Relaxed structures from a DFT study of interstitial Ni in BP (F-43m)

They can include metastable forms and reference structures, such as a clean host or a free molecule. Learned potentials proposed many of the starting structures, and made any amorphous part.

A periodic cell (B27NiP27, charge +2), relaxed in r2SCAN:
55
Lattice="-6.8043 0 6.8043 0 6.8043 6.8043 -6.8043 6.8043 0" pbc="T T T"
B -0.035 2.25 2.24
B -4.572 6.79 2.242
B -2.291 4.532 2.268
P -3.423 3.4 3.404
P -5.691 5.67 3.411
P -7.959 7.936 3.412
B -2.29 2.267 4.529
B -4.556 4.533 4.529
B -0.026 4.54 4.534
B -6.825 6.803 4.53
B -2.283 6.797 4.534
B -9.001 4.621 4.556
B -4.641 8.981 4.56
P -5.692 3.403 5.667
P -7.933 5.693 5.726
P -3.426 5.668 5.667
P -10.225 7.936 5.666
P -5.719 7.911 5.727
P -7.96 10.202 5.667
B -4.568 2.255 6.778
B -6.816 4.525 6.808
B -2.278 4.545 6.779
B -9.103 6.811 6.807
B -4.55 6.793 6.808
B -0.021 6.802 6.791
B -6.837 9.079 6.81
B -2.28 9.061 6.805
B -4.567 11.346 6.806
P -7.959 3.403 7.948
P -10.226 5.668 7.948
P -12.497 7.934 7.927
P -3.427 7.935 7.949
P -10.228 10.205 7.864
P -5.694 10.201 7.949
P -7.956 12.474 7.929
P -5.694 5.67 7.955
P -7.963 7.936 7.956
B -4.562 4.537 9.017
B -2.272 6.816 9.044
B -9.094 9.071 9.03
B -6.81 11.355 9.048
B -6.827 6.803 9.073
B -4.556 9.072 9.073
P -7.96 5.667 10.208
P -10.25 7.874 10.215
P -5.692 7.937 10.209
P -12.561 10.18 10.216
P -7.896 10.226 10.213
P -10.203 12.54 10.219
Ni -10.245 10.228 10.379
B -4.565 6.807 11.338
B -6.821 9.065 11.338
P -7.96 7.937 12.474
P -12.494 12.471 12.474
P -10.23 10.202 12.57

A periodic cell (B27NiP27, charge +2, net moment 2 μB), relaxed in r2SCAN with forces of up to 0.11 eV/Å left:
55
Lattice="-6.8043 0 6.8043 0 6.8043 6.8043 -6.8043 6.8043 0" pbc="T T T"
B -0.031 2.254 2.258
B -2.292 4.529 2.27
B -4.567 6.786 2.258
P -3.424 3.4 3.404
P -5.689 5.664 3.41
P -7.963 7.941 3.41
B -2.293 2.272 4.539
B -4.555 4.529 4.539
B -6.826 6.803 4.528
B -0.034 4.549 4.556
B -9.046 4.595 4.571
B -2.272 6.782 4.554
B -4.601 9.008 4.57
P -5.687 3.402 5.676
P -7.939 5.686 5.688
P -3.426 5.663 5.674
P -10.225 7.943 5.675
P -5.713 7.92 5.687
P -7.965 10.203 5.676
B -4.57 2.254 6.805
B -6.826 4.529 6.801
B -2.278 4.547 6.804
B -9.1 6.801 6.8
B -4.553 6.805 6.799
B -0.021 6.802 6.818
B -6.826 9.076 6.802
B -2.272 9.054 6.81
B -4.574 11.355 6.81
P -7.958 3.405 7.939
P -10.223 5.664 7.939
P -5.707 5.688 7.92
P -12.495 7.934 7.943
P -7.945 7.918 7.922
P -3.429 7.941 7.939
P -10.228 10.205 7.884
P -5.693 10.201 7.94
P -7.961 12.475 7.943
B -4.606 4.589 9.033
B -9.05 9.017 9.037
B -6.826 6.803 9.081
B -2.281 6.819 9.061
B -4.556 9.077 9.074
B -6.816 11.351 9.063
P -7.96 5.663 10.204
P -10.215 7.855 10.209
P -5.691 7.942 10.204
P -12.569 10.22 10.207
Ni -10.232 10.215 10.243
P -7.888 10.188 10.208
P -10.241 12.556 10.209
B -4.575 6.822 11.358
B -6.813 9.055 11.36
P -7.951 7.925 12.482
P -10.228 10.204 12.547
P -12.504 12.484 12.482

A periodic cell (B27NiP27, charge +4, net moment 4 μB), relaxed in r2SCAN:
55
Lattice="-6.8043 0 6.8043 0 6.8043 6.8043 -6.8043 6.8043 0" pbc="T T T"
B -0.019 2.235 2.24
B -4.562 6.782 2.24
B -2.281 4.518 2.256
P -3.413 3.386 3.4
P -5.677 5.65 3.404
P -7.953 7.926 3.404
B -2.283 2.257 4.526
B -4.542 4.514 4.526
B -0.027 4.544 4.55
B -6.815 6.788 4.516
B -9.041 4.559 4.572
B -2.256 6.771 4.552
B -4.589 9.017 4.572
P -5.68 3.395 5.664
P -7.929 5.675 5.679
P -3.418 5.654 5.663
P -10.212 7.922 5.664
P -5.702 7.902 5.678
P -7.95 10.181 5.664
B -4.565 2.233 6.789
B -6.813 4.507 6.792
B -2.26 4.539 6.789
B -9.093 6.794 6.793
B -4.538 6.782 6.793
B -2.261 9.036 6.801
B -6.817 9.069 6.792
B -4.565 11.343 6.801
B -6.815 13.592 6.801
P -10.217 10.19 7.844
P -7.956 3.394 7.927
P -10.209 5.646 7.927
P -5.712 5.684 7.906
P -12.492 7.915 7.926
P -7.918 7.892 7.906
P -3.421 7.929 7.927
P -5.674 10.181 7.927
P -7.942 12.465 7.926
B -4.603 4.571 9.012
B -2.264 6.794 9.045
B -9.027 9.005 9.012
B -6.807 11.341 9.044
B -6.815 6.788 9.076
B -4.545 9.058 9.06
P -7.952 5.652 10.197
P -10.218 7.834 10.21
P -5.678 7.923 10.198
P -12.575 10.187 10.212
Ni -10.218 10.19 10.157
P -7.859 10.193 10.212
P -10.216 12.547 10.211
B -4.569 6.805 11.356
B -6.799 9.032 11.354
P -7.941 7.913 12.474
P -10.217 10.19 12.543
P -12.494 12.466 12.473

A periodic cell (B27NiP27, charge +4), relaxed in r2SCAN with forces of up to 0.15 eV/Å left:
55
Lattice="-6.8043 0 6.8043 0 6.8043 6.8043 -6.8043 6.8043 0" pbc="T T T"
B -2.255 2.254 0
B -4.568 4.566 0.004
B -6.814 6.813 0.027
B -2.268 0.031 2.261
B -4.546 2.285 2.273
B -0.018 2.26 2.263
B -2.278 4.536 2.273
B -6.807 4.561 2.264
B -4.555 6.791 2.261
P -3.413 3.411 3.418
P -5.676 5.669 3.428
P -7.954 7.958 3.43
B -2.283 2.288 4.546
B -4.542 4.535 4.545
B -6.814 6.814 4.524
B -4.602 8.99 4.547
B -4.568 0.037 4.57
B -6.802 2.26 4.571
B -9.02 4.622 4.556
B -0.024 4.563 4.573
B -2.256 6.784 4.567
P -5.671 3.414 5.696
P -7.919 5.698 5.703
P -3.416 5.666 5.694
P -5.709 7.932 5.703
P -10.213 7.962 5.696
P -7.959 10.213 5.698
B -4.562 2.262 6.819
B -6.812 4.537 6.803
B -2.266 4.56 6.819
B -9.091 6.81 6.799
B -4.538 6.817 6.798
B -6.816 9.09 6.805
P -5.695 5.702 7.932
P -7.937 7.927 7.934
P -10.218 10.215 7.904
P -7.945 3.421 7.951
P -10.208 5.669 7.951
P -12.484 7.939 7.961
P -3.422 7.957 7.951
P -5.685 10.206 7.954
P -7.949 12.491 7.961
B -4.588 4.602 9.035
B -9.048 9.031 9.042
B -6.815 6.814 9.089
P -7.946 5.669 10.216
P -10.195 7.848 10.223
P -5.683 7.957 10.216
P -12.563 10.243 10.225
P -7.876 10.186 10.223
P -10.235 12.587 10.229
Ni -10.244 10.236 10.292
P -7.932 7.924 12.499
P -12.5 12.504 12.501
P -10.211 10.219 12.568

A periodic cell (B27NiP27), relaxed in r2SCAN with forces of up to 0.12 eV/Å left:
55
Lattice="-6.8043 0 6.8043 0 6.8043 6.8043 -6.8043 6.8043 0" pbc="T T T"
B -2.271 2.272 0.031
B -4.554 4.554 0.031
B -6.814 6.813 0.024
B -2.274 0.018 2.283
B -4.547 2.278 2.289
B -0.016 2.274 2.284
B -2.28 4.545 2.29
B -6.809 4.551 2.283
B -4.553 6.805 2.284
P -3.413 3.411 3.413
P -5.682 5.68 3.415
P -7.949 7.949 3.414
B -4.556 0.023 4.567
B -6.805 2.269 4.566
B -2.28 2.279 4.555
B -4.545 4.544 4.555
B -9.055 4.574 4.606
B -0.023 4.555 4.566
B -6.816 6.814 4.553
B -2.269 6.801 4.566
B -4.574 9.048 4.607
P -5.68 3.412 5.682
P -7.942 5.686 5.683
P -3.413 5.679 5.682
P -5.688 7.94 5.683
P -10.217 7.95 5.683
P -7.95 10.215 5.683
B -4.555 2.271 6.815
B -6.82 4.547 6.819
B -2.271 4.553 6.815
B -9.082 6.809 6.817
B -4.549 6.818 6.819
B -6.811 9.079 6.818
P -10.215 5.681 7.949
P -5.696 5.694 7.928
P -7.933 7.931 7.926
P -3.414 7.948 7.949
P -10.217 10.216 7.89
P -5.683 10.214 7.949
P -7.948 3.413 7.95
P -12.483 7.95 7.952
P -7.95 12.483 7.952
B -4.602 4.607 9.057
B -6.815 6.814 9.085
B -9.025 9.021 9.051
P -7.948 5.681 10.216
P -10.205 7.889 10.213
P -5.683 7.948 10.217
P -12.54 10.229 10.216
Ni -10.22 10.209 10.159
P -7.895 10.202 10.213
P -10.228 12.542 10.216
P -7.949 7.947 12.488
P -10.218 10.217 12.542
P -12.485 12.484 12.487

A periodic cell (B27NiP27, charge +1, net moment 1 μB), relaxed in r2SCAN:
55
Lattice="-6.8043 0 6.8043 0 6.8043 6.8043 -6.8043 6.8043 0" pbc="T T T"
B -0.028 2.256 2.259
B -2.289 4.534 2.276
B -4.566 6.794 2.26
P -3.424 3.4 3.402
P -5.693 5.67 3.406
P -7.958 7.935 3.406
B -2.29 2.267 4.535
B -4.557 4.534 4.535
B -0.027 4.544 4.545
B -6.826 6.803 4.539
B -2.278 6.795 4.545
B -9.047 4.58 4.597
B -4.601 9.019 4.596
P -5.692 3.402 5.667
P -7.942 5.685 5.695
P -3.426 5.668 5.667
P -10.226 7.938 5.666
P -5.709 7.921 5.695
P -7.959 10.203 5.667
B -4.568 2.256 6.79
B -6.824 4.53 6.806
B -2.278 4.545 6.789
B -9.099 6.803 6.805
B -4.553 6.802 6.805
B -0.021 6.802 6.808
B -6.828 9.075 6.807
B -2.28 9.061 6.821
B -4.567 11.347 6.821
P -7.957 3.404 7.944
P -10.225 5.669 7.944
P -5.702 5.679 7.931
P -12.496 7.936 7.936
P -7.953 7.928 7.931
P -3.427 7.935 7.945
P -10.228 10.205 7.865
P -5.695 10.202 7.945
P -7.959 12.473 7.936
B -4.588 4.568 9.018
B -9.066 9.041 9.026
B -6.826 6.804 9.072
B -2.28 6.811 9.063
B -4.558 9.071 9.08
B -6.819 11.348 9.065
P -7.957 5.67 10.206
P -10.231 7.878 10.213
P -5.694 7.936 10.207
P -12.554 10.201 10.213
Ni -10.241 10.214 10.243
P -7.904 10.207 10.213
P -10.224 12.533 10.214
B -4.569 6.81 11.349
B -6.82 9.061 11.35
P -7.96 7.936 12.479
P -12.495 12.473 12.479
P -10.226 10.205 12.551

A periodic cell (B64NiP64), relaxed in r2SCAN with forces of up to 0.11 eV/Å left:
129
Lattice="-9.0723 0 9.0723 0 9.0723 9.0723 -9.0723 9.0723 0" pbc="T T T"
B -2.267 2.268 -0.001
B -4.527 4.529 0.014
B -6.811 6.814 0.016
B -4.535 2.268 2.267
B -6.803 4.535 2.268
B -9.073 6.805 2.267
B -4.536 6.804 2.268
B -6.806 9.073 2.268
P -3.4 3.401 3.4
P -5.67 5.669 3.401
P -7.938 7.937 3.403
P -10.206 10.206 3.399
B -4.529 0.011 4.53
B -6.804 2.269 4.536
B -2.267 2.267 4.535
B -9.072 4.535 4.536
B -4.535 4.535 4.533
B -0.01 4.531 4.53
B -11.329 6.812 4.531
B -6.804 6.803 4.535
B -2.269 6.804 4.536
B -9.073 9.073 4.535
B -4.536 9.071 4.536
B -6.812 11.328 4.531
P -5.67 3.403 5.668
P -7.938 5.669 5.668
P -3.403 5.669 5.667
P -10.201 7.941 5.67
P -5.67 7.936 5.668
P -12.472 10.21 5.669
P -7.941 10.2 5.671
P -10.21 12.473 5.668
B -6.813 0.017 6.815
B -9.072 2.269 6.804
B -4.537 2.271 6.802
B -11.326 4.527 6.817
B -6.804 4.536 6.802
B -2.27 4.536 6.802
B -9.071 6.803 6.803
B -4.536 6.803 6.802
B -0.017 6.814 6.814
B -11.337 9.076 6.802
B -6.803 9.069 6.803
B -2.269 9.072 6.804
B -9.076 11.338 6.802
B -4.527 11.324 6.815
B -13.572 6.838 6.851
B -6.839 13.571 6.852
P -7.937 3.404 7.938
P -10.201 5.671 7.943
P -5.671 5.67 7.936
P -7.938 7.937 7.937
P -3.404 7.936 7.937
P -12.463 7.952 7.949
P -14.74 10.212 7.942
P -10.205 10.206 7.936
P -5.671 10.2 7.942
P -12.475 12.475 7.937
P -7.952 12.462 7.95
P -10.212 14.74 7.941
B -9.071 -0.002 9.07
B -6.804 2.269 9.073
B -9.072 4.537 9.073
B -4.537 4.537 9.07
B -11.338 6.807 9.074
B -6.804 6.804 9.07
B -2.269 6.804 9.072
B -13.606 9.077 9.076
B -9.072 9.072 9.07
B -4.536 9.072 9.073
B -11.34 11.34 9.069
B -6.806 11.338 9.075
B -9.077 13.608 9.076
P -10.205 3.4 10.206
P -12.47 5.67 10.21
P -7.941 5.672 10.202
P -14.741 7.943 10.211
P -10.206 7.938 10.204
P -5.672 7.942 10.201
P -17.012 10.206 10.205
P -12.472 10.207 10.207
P -7.939 10.206 10.204
P -3.4 10.206 10.206
P -14.743 12.473 10.203
P -10.207 12.472 10.206
P -5.669 12.471 10.209
P -12.473 14.743 10.201
P -7.941 14.741 10.21
P -10.206 17.011 10.205
B -11.339 4.537 11.34
B -6.814 4.529 11.328
B -9.078 6.806 11.335
B -4.529 6.814 11.327
B -11.341 9.071 11.34
B -6.805 9.079 11.335
B -18.142 11.342 11.342
B -13.61 11.335 11.335
B -9.071 11.341 11.34
B -11.334 13.611 11.334
B -11.341 18.142 11.341
P -14.743 14.743 12.413
P -10.209 5.669 12.472
P -12.475 7.937 12.475
P -7.955 7.956 12.456
P -14.744 10.202 12.472
P -10.207 10.206 12.472
P -5.669 10.21 12.472
P -17.008 12.475 12.477
P -12.456 12.457 12.453
P -7.938 12.474 12.474
P -10.202 14.743 12.473
P -12.475 17.008 12.476
B -6.86 6.862 13.565
B -9.077 9.079 13.605
B -11.335 11.336 13.605
B -13.551 13.551 13.565
P -10.211 7.943 14.741
P -12.471 10.202 14.741
P -7.942 10.211 14.742
P -14.736 12.416 14.743
P -10.204 12.471 14.743
P -17.067 14.749 14.744
Ni -14.745 14.74 14.689
P -12.416 14.735 14.744
P -14.748 17.068 14.745
P -10.205 10.205 17.01
P -12.475 12.472 17.012
P -17.009 17.008 17.009
P -14.743 14.743 17.067

A periodic cell (B64NiP64, charge +1, net moment 1 μB), relaxed in r2SCAN:
129
Lattice="-9.0723 0 9.0723 0 9.0723 9.0723 -9.0723 9.0723 0" pbc="T T T"
B -0.003 0.003 -0.001
B -4.524 4.523 0.012
B -6.818 6.817 0.013
B -2.266 0.003 2.262
B -4.534 2.268 2.266
B -0.003 2.267 2.263
B -6.805 4.537 2.27
B -2.268 4.533 2.267
B -9.072 6.808 2.266
B -4.537 6.804 2.269
B -6.807 9.072 2.266
P -3.404 3.403 3.403
P -5.671 5.671 3.403
P -7.938 7.939 3.403
P -10.207 10.206 3.399
B -4.52 0.018 4.521
B -6.805 2.267 4.536
B -2.267 2.267 4.532
B -9.072 4.536 4.536
B -4.537 4.536 4.535
B -0.016 4.521 4.523
B -11.323 6.819 4.519
B -6.805 6.804 4.535
B -2.268 6.804 4.536
B -9.073 9.073 4.532
B -4.536 9.072 4.535
B -6.818 11.324 4.521
P -5.672 3.403 5.668
P -7.937 5.668 5.668
P -3.405 5.672 5.668
P -10.199 7.942 5.672
P -5.669 7.936 5.668
P -12.47 10.214 5.673
P -7.942 10.199 5.671
P -10.215 12.47 5.674
B -6.813 0.015 6.814
B -9.073 2.268 6.803
B -4.537 2.271 6.802
B -11.326 4.527 6.813
B -6.805 4.535 6.803
B -2.273 4.538 6.803
B -9.068 6.802 6.802
B -4.536 6.804 6.803
B -0.014 6.813 6.815
B -13.558 6.86 6.848
B -11.332 9.078 6.801
B -6.803 9.068 6.802
B -2.268 9.071 6.803
B -9.077 11.333 6.801
B -4.526 11.325 6.814
B -6.853 13.553 6.851
P -7.939 3.402 7.938
P -10.202 5.675 7.942
P -5.671 5.669 7.935
P -7.938 7.938 7.939
P -3.404 7.939 7.937
P -14.739 10.212 7.944
P -10.206 10.206 7.939
P -5.675 10.201 7.941
P -12.474 12.473 7.94
P -10.212 14.738 7.943
P -12.454 7.96 7.958
P -7.96 12.454 7.958
B -6.806 2.266 9.07
B -9.075 4.534 9.07
B -4.537 4.536 9.068
B -11.335 6.803 9.078
B -6.803 6.802 9.069
B -2.266 6.807 9.069
B -13.608 9.076 9.079
B -9.071 9.072 9.071
B -4.535 9.073 9.07
B -11.339 11.339 9.071
B -6.804 11.335 9.078
B -2.268 11.339 9.07
B -9.077 13.608 9.079
P -10.209 3.401 10.204
P -12.472 5.671 10.212
P -7.943 5.671 10.198
P -14.743 7.942 10.212
P -10.205 7.939 10.206
P -5.671 7.942 10.198
P -17.012 10.206 10.206
P -12.474 10.208 10.207
P -7.938 10.204 10.206
P -3.403 10.208 10.204
P -14.741 12.47 10.199
P -10.208 12.471 10.207
P -5.673 12.472 10.212
P -12.469 14.742 10.197
P -7.944 14.743 10.213
P -10.206 17.011 10.204
B -6.815 4.524 11.322
B -9.077 6.801 11.333
B -4.522 6.816 11.321
B -11.341 9.07 11.338
B -6.801 9.077 11.333
B -13.609 11.335 11.334
B -9.069 11.341 11.338
B -11.334 13.611 11.333
P -14.744 14.746 12.406
P -10.212 5.671 12.47
P -12.475 7.939 12.475
P -7.959 7.958 12.453
P -14.743 10.201 12.469
P -10.206 10.207 12.468
P -5.671 10.212 12.469
P -17.015 12.472 12.468
P -12.457 12.459 12.456
P -7.939 12.474 12.476
P -10.2 14.743 12.469
P -12.47 17.016 12.467
B -6.847 6.855 13.556
B -9.078 9.078 13.606
B -11.334 11.333 13.605
B -13.565 13.564 13.561
P -10.209 7.944 14.741
P -12.47 10.203 14.742
P -7.945 10.21 14.742
P -14.747 12.407 14.742
P -10.205 12.47 14.741
P -17.077 14.742 14.741
P -12.408 14.748 14.74
P -14.741 17.081 14.74
Ni -14.748 14.748 14.76
P -10.208 10.207 17.008
P -12.472 12.472 17.01
P -17.016 17.016 17.012
P -14.745 14.743 17.078

A periodic cell (B27NiP27), relaxed in r2SCAN with forces of up to 0.26 eV/Å left:
55
Lattice="-6.8043 0 6.8043 0 6.8043 6.8043 -6.8043 6.8043 0" pbc="T T T"
B -0.017 2.251 2.251
B -2.281 4.525 2.258
B -4.556 6.785 2.251
P -3.413 3.392 3.384
P -5.683 5.662 3.383
P -7.946 7.928 3.381
B -2.278 2.258 4.526
B -4.547 4.527 4.525
B -0.019 4.529 4.532
B -6.815 6.796 4.53
B -2.275 6.786 4.531
B -9.03 4.582 4.569
B -4.599 9.006 4.569
P -5.681 3.393 5.652
P -7.937 5.673 5.662
P -3.414 5.661 5.652
P -10.217 7.931 5.652
P -5.693 7.915 5.662
P -7.949 10.196 5.653
B -4.552 2.255 6.787
B -6.817 4.528 6.796
B -2.274 4.532 6.785
B -9.082 6.794 6.795
B -4.548 6.796 6.797
B -0.011 6.793 6.789
B -6.813 9.06 6.796
B -2.272 9.058 6.801
B -4.552 11.336 6.801
P -7.947 3.39 7.92
P -10.22 5.662 7.918
P -5.69 5.669 7.909
P -12.486 7.927 7.914
P -7.941 7.921 7.91
P -3.409 7.929 7.919
P -10.216 10.198 7.872
P -5.683 10.2 7.918
P -7.949 12.465 7.916
B -4.581 4.563 9.018
B -9.052 9.026 9.022
B -6.814 6.796 9.064
B -2.27 6.805 9.055
B -4.546 9.064 9.061
B -6.807 11.338 9.057
P -7.949 5.659 10.187
P -10.222 7.875 10.184
P -5.679 7.931 10.189
P -12.536 10.194 10.184
Ni -10.221 10.202 10.245
P -7.9 10.2 10.183
P -10.213 12.519 10.181
B -4.55 6.802 11.335
B -6.808 9.06 11.335
P -7.951 7.931 12.451
P -10.216 10.197 12.511
P -12.483 12.462 12.451

A periodic cell (B27NiP27, charge +1, net moment 1 μB), relaxed in HSE06 with forces of up to 0.18 eV/Å left:
55
Lattice="-6.8043 0 6.8043 0 6.8043 6.8043 -6.8043 6.8043 0" pbc="T T T"
B -2.275 2.253 0.031
B -4.573 4.547 0.031
B -2.279 0.014 2.265
B -0.022 2.254 2.264
B -2.287 4.532 2.28
B -4.568 6.787 2.264
P -3.424 3.4 3.4
P -5.696 5.667 3.399
P -7.955 7.938 3.399
B -2.287 2.269 4.538
B -4.56 4.532 4.539
B -6.825 6.803 4.542
B -4.573 0.017 4.557
B -0.025 4.547 4.557
B -9.066 4.583 4.607
B -2.275 6.784 4.557
B -4.583 9.021 4.605
P -5.694 3.401 5.665
P -7.942 5.684 5.684
P -3.426 5.665 5.665
P -10.226 7.941 5.664
P -5.708 7.921 5.683
P -7.957 10.205 5.665
B -4.57 2.254 6.791
B -6.825 4.532 6.809
B -2.277 4.546 6.791
B -9.101 6.8 6.808
B -4.55 6.806 6.809
B -0.022 6.802 6.815
B -6.825 9.073 6.809
P -7.954 3.402 7.942
P -10.225 5.666 7.941
P -5.709 5.689 7.914
P -12.493 7.933 7.934
P -7.943 7.917 7.913
P -3.426 7.939 7.941
P -10.228 10.204 7.852
P -5.698 10.204 7.942
P -7.964 12.476 7.934
B -4.59 4.588 9.015
B -9.062 9.018 9.018
B -6.826 6.803 9.08
B -4.561 9.073 9.084
B -6.827 11.351 9.07
P -7.954 5.667 10.204
P -10.221 7.857 10.206
P -5.698 7.939 10.205
P -12.556 10.209 10.208
Ni -10.234 10.211 10.21
P -7.903 10.199 10.207
P -10.234 12.554 10.207
B -6.824 9.058 11.362
P -7.962 7.933 12.479
P -12.494 12.476 12.479
P -10.227 10.205 12.567

A periodic cell (B27NiP27), relaxed in HSE06 with forces of up to 0.13 eV/Å left:
55
Lattice="-6.8043 0 6.8043 0 6.8043 6.8043 -6.8043 6.8043 0" pbc="T T T"
B -2.271 2.272 0.031
B -4.554 4.554 0.031
B -6.814 6.813 0.024
B -2.274 0.018 2.283
B -4.547 2.278 2.289
B -0.016 2.274 2.284
B -2.28 4.545 2.29
B -6.809 4.551 2.283
B -4.553 6.805 2.284
P -3.413 3.411 3.413
P -5.682 5.68 3.415
P -7.949 7.949 3.414
B -4.556 0.023 4.567
B -6.805 2.269 4.566
B -2.28 2.279 4.555
B -4.545 4.544 4.555
B -9.055 4.574 4.606
B -0.023 4.555 4.566
B -6.816 6.814 4.553
B -2.269 6.801 4.566
B -4.574 9.048 4.607
P -5.68 3.412 5.682
P -7.942 5.686 5.683
P -3.413 5.679 5.682
P -5.688 7.94 5.683
P -10.217 7.95 5.683
P -7.95 10.215 5.683
B -4.555 2.271 6.815
B -6.82 4.547 6.819
B -2.271 4.553 6.815
B -9.082 6.809 6.817
B -4.549 6.818 6.819
B -6.811 9.079 6.818
P -10.215 5.681 7.949
P -5.696 5.694 7.928
P -7.933 7.931 7.926
P -3.414 7.948 7.949
P -10.217 10.216 7.89
P -5.683 10.214 7.949
P -7.948 3.413 7.95
P -12.483 7.95 7.952
P -7.95 12.483 7.952
B -4.602 4.607 9.057
B -6.815 6.814 9.085
B -9.025 9.021 9.051
P -7.948 5.681 10.216
P -10.205 7.889 10.213
P -5.683 7.948 10.217
P -12.54 10.229 10.216
Ni -10.22 10.209 10.159
P -7.895 10.202 10.213
P -10.228 12.542 10.216
P -7.949 7.947 12.488
P -10.218 10.217 12.542
P -12.485 12.484 12.487

A periodic cell (B27NiP27, charge +2, net moment 2 μB), relaxed in HSE06 with forces of up to 0.10 eV/Å left:
55
Lattice="-6.8043 0 6.8043 0 6.8043 6.8043 -6.8043 6.8043 0" pbc="T T T"
B -0.035 2.251 2.255
B -2.291 4.531 2.273
B -4.57 6.785 2.255
P -3.424 3.401 3.403
P -5.69 5.666 3.411
P -7.962 7.939 3.411
B -2.293 2.27 4.537
B -4.555 4.531 4.537
B -6.826 6.803 4.53
B -9.046 4.594 4.57
B -0.036 4.553 4.553
B -2.271 6.782 4.552
B -4.602 9.01 4.569
P -5.688 3.401 5.673
P -7.939 5.688 5.694
P -3.425 5.664 5.673
P -10.226 7.941 5.673
P -5.713 7.917 5.693
P -7.964 10.204 5.673
B -4.573 2.251 6.801
B -6.828 4.525 6.801
B -2.275 4.55 6.801
B -9.102 6.801 6.802
B -4.55 6.804 6.801
B -0.021 6.802 6.81
B -6.824 9.08 6.802
B -2.273 9.053 6.816
B -4.574 11.356 6.817
P -7.96 3.403 7.945
P -10.224 5.666 7.945
P -5.711 5.689 7.919
P -12.498 7.932 7.942
P -7.942 7.917 7.919
P -3.428 7.939 7.945
P -10.228 10.204 7.873
P -5.692 10.202 7.945
P -7.957 12.477 7.942
B -4.607 4.591 9.03
B -9.046 9.015 9.033
B -6.826 6.803 9.078
B -2.277 6.821 9.058
B -4.556 9.074 9.077
B -6.813 11.354 9.06
P -7.96 5.666 10.205
P -10.22 7.847 10.211
P -5.692 7.939 10.205
P -12.578 10.212 10.21
Ni -10.232 10.213 10.234
P -7.879 10.197 10.21
P -10.235 12.564 10.212
B -4.577 6.823 11.357
B -6.812 9.052 11.357
P -7.955 7.93 12.481
P -12.501 12.479 12.482
P -10.228 10.204 12.565

A periodic cell (B27NiP27, charge +4, net moment 4 μB), relaxed in HSE06:
55
Lattice="-6.8043 0 6.8043 0 6.8043 6.8043 -6.8043 6.8043 0" pbc="T T T"
B -0.021 2.231 2.242
B -4.567 6.779 2.242
B -2.281 4.517 2.257
P -3.413 3.386 3.4
P -5.674 5.646 3.406
P -7.956 7.93 3.406
B -2.284 2.257 4.525
B -4.541 4.515 4.525
B -0.026 4.546 4.548
B -6.815 6.788 4.512
B -2.253 6.771 4.55
B -9.037 4.564 4.576
B -4.593 9.011 4.576
P -5.677 3.39 5.661
P -7.925 5.68 5.685
P -3.413 5.651 5.661
P -10.217 7.925 5.661
P -5.705 7.896 5.685
P -7.953 10.186 5.662
B -4.569 2.23 6.787
B -6.813 4.502 6.788
B -2.257 4.542 6.787
B -9.099 6.794 6.789
B -4.53 6.782 6.789
B -0.011 6.788 6.8
B -2.257 9.033 6.803
B -6.817 9.073 6.788
B -4.568 11.347 6.803
P -10.217 10.19 7.837
P -7.954 3.393 7.931
P -10.211 5.645 7.932
P -5.714 5.689 7.899
P -12.493 7.915 7.93
P -7.916 7.887 7.899
P -3.419 7.931 7.932
P -5.676 10.183 7.931
P -7.942 12.466 7.93
B -4.605 4.576 9.009
B -2.26 6.797 9.046
B -9.025 8.999 9.009
B -6.805 11.344 9.046
B -6.815 6.788 9.074
B -4.545 9.059 9.061
P -7.952 5.651 10.198
P -10.219 7.823 10.21
P -5.678 7.925 10.198
P -12.581 10.186 10.212
Ni -10.218 10.19 10.158
P -7.854 10.194 10.212
P -10.216 12.557 10.21
B -4.573 6.805 11.354
B -6.8 9.03 11.352
P -7.941 7.915 12.475
P -12.494 12.465 12.475
P -10.217 10.19 12.552

A periodic cell (B27NiP27, charge +4), relaxed in HSE06 with forces of up to 0.12 eV/Å left:
55
Lattice="-6.8043 0 6.8043 0 6.8043 6.8043 -6.8043 6.8043 0" pbc="T T T"
B -0.014 0.006 0.019
B -2.275 0.032 2.247
B -0.024 2.248 2.259
B -4.539 2.292 2.264
B -2.273 4.541 2.273
B -4.566 6.782 2.262
P -3.409 3.415 3.423
P -5.69 5.658 3.431
P -7.963 7.947 3.43
B -2.285 2.284 4.544
B -4.545 4.534 4.542
B -9.015 4.638 4.549
B -6.821 6.808 4.519
B -4.566 0.046 4.568
B -6.798 2.262 4.567
B -0.019 4.564 4.571
B -2.251 6.781 4.566
B -4.602 8.983 4.55
P -5.668 3.412 5.703
P -7.923 5.698 5.715
P -3.415 5.667 5.693
P -5.718 7.917 5.701
P -10.214 7.964 5.705
P -7.956 10.214 5.695
B -9.055 2.264 6.797
B -6.807 4.538 6.808
B -11.369 4.573 6.805
B -2.272 4.553 6.816
B -9.091 6.816 6.806
B -4.534 6.82 6.791
B -11.369 9.065 6.827
B -6.813 9.09 6.797
P -5.691 5.712 7.932
P -7.925 7.928 7.937
P -3.42 7.962 7.944
P -10.214 10.215 7.919
P -7.944 3.421 7.958
P -10.208 5.67 7.96
P -12.487 7.933 7.962
P -5.684 10.209 7.953
P -7.954 12.49 7.958
B -4.594 4.608 9.038
B -9.042 9.017 9.047
B -6.805 6.82 9.092
B -6.815 11.361 9.057
P -7.938 5.672 10.219
P -10.198 7.833 10.221
P -5.674 7.966 10.222
P -12.568 10.237 10.219
P -7.878 10.185 10.23
P -10.236 12.595 10.233
Ni -10.242 10.231 10.302
P -7.934 7.93 12.499
P -12.494 12.506 12.5
P -10.215 10.227 12.56
